DFT results

hexagonal ZnTe in No. 186, -2.4% (0001) biaxial strain by GLLB-SC => calculated VBM–CBM gap 2.1 eV [measured: ZnTe (P63mc): band gap 2.3 eV (nanostructure, micro-photoluminescence of single nanowires at room temperature)]
YRu2P2 in I4/mmm by WC => calculated VBM–CBM gap 0.0 eV